Simulation summary

hybrid DFT (HSE06) gives orthorhombic CuGaSeTe (Pmm2) a computed lowest direct bandgap of 0.54 eV. Experimentally, CuGaSeTe (I-42d) has a band gap of 1.4 eV (film, optical transmittance and reflectance). hybrid DFT (HSE06) gives MgZnS2 (Pmn21) a computed lowest direct bandgap of 3.85 eV, a crystal density of 3.00 g/cc and a signed distance to the hull of all other phases (positive above) of 17 meV atom⁻¹. hybrid DFT (HSE06) predicts that rhombohedral Ba2IP (R-3m) has a computed lowest direct bandgap of 1.91 eV. r2SCAN+rVV10, from the optical spectrum gives Sr3NdGe4O12 (P4/mmm) a plasma frequency ω_p of the free electrons of 3.39 eV. evGW0 from r2SCAN gives hexagonal MoTe2 a minimum direct band gap (evGW0) of 1.32 eV. Experiment gives it a smallest direct gap of 1.03 eV (room-temperature photoluminescence). hybrid DFT (HSE06) gives Bi6WO12 (R-3) a computed bandgap energy of 3.42 eV. hybrid DFT (HSE06) gives wurtzite CdS (P63mc) a computed bandgap energy of 2.23 eV. As measured, CdS (P63mc) has a band gap of 2.45 eV (wurtzite). DFT (r2SCAN) predicts that cubic N4ThY3 (Pm-3m) has a computed bandgap energy of 0.00 eV.